LiIn in Fd-3m by rSCAN (remark: doubtful: it includes the strain energy of another functional's geometry) → E$_{form}$ -0.35 eV/atom
monoclinic Sr$_{2}$Cu$_{2}$CoO$_{5}$ in C2, monoclinic by PBE+U → largest on-site spin moment 2.480 μB
trigonal In$_{3}$ScN$_{4}$ in P3m1, trigonal by DFT-r2SCAN → computed band gap E$_{g}$ 0.88 eV
cubic NbC in Fm$\bar{3}$m, cubic, lattice parameters set to HfC values by DFT-PBE → mean nearest-neighbour distance 2.326 Å, mean distance between the niobium site and the 6 closest atoms 2.326 Å
orthorhombic WMo$_{3}$Te$_{8}$ in Imm2, orthorhombic, uniaxial strain ε = +3.6% along [001] by rev-vdW-DF2 (remark: doubtful) → strain energy 11.09 meV per atom
monoclinic In$_{4}$AsP$_{3}$ in Cc, monoclinic by DFT-PBE → V/N 27.1 Å³ per atom
cubic Mg$_{2}$Pb in Fm$\bar{3}$m, cubic, P = 4.5 GPa by DFT-PBEsol → V/N 24.2 Å³ per atom [measured: Mg2Pb (Fm-3m) at ambient pressure: volume 26.38 Å³/atom (293 K, diffraction)]
beta-SnS in Cmcm, orthorhombic, uniaxial strain ε = -2.4% along [001] by mBJ → directional harmonic mean hole mass ⟨1/m$_{h}$*⟩⁻¹ 0.143 m_0 [measured: unstrained SnS (orthorhombic, Pnma): hole mass 0.95 m_e (density-of-states)]
rhombohedral Rb$_{2}$SBr$_{3}$I$_{3}$ in R3m, rhombohedral, under +3% shear between [0001] and [1$\bar{1}$00] by DFT-PBEsol → mean nearest-neighbour distance 2.839 Å, shortest I–neighbor distance in the first coordination shell 2.668 Å, maximum distance from I to its first-shell neighbors 2.668 Å
cubic CsInMoS$_{4}$ in F$\bar{4}$3m, cubic by DFT-PBEsol (remark: without LO-TO splitting) → highest optical phonon frequency at Γ 441 cm^-1
tetragonal Fe$_{6}$GeSi in P4/mmm, tetragonal, biaxial ε$_{∥}$ = +1%, (001) plane by DFT-PBEsol → V/N 11.3 Å³ per atom
tetragonal PtCoNiAl in P4mm, tetragonal by DFT-PBE → magnetic moment 0.34 μB per atom